LDA run on TaNb5N6 (space group Cm) finished: volume = 11 Å³/atom
LDA run on tantalum pentoxide (Ta2O5) (space group Pbam) finished: volume = 17 Å³/atom; vs measured: Ta2O5 (Pmmm): volume 12.73 Å³/atom (diffraction)
LDA run on YSc2N3 (space group Immm) finished: volume = 12 Å³/atom
rev-vdW-DF2 run on MnPS3 (space group C2/m) finished: volume = 20 Å³/atom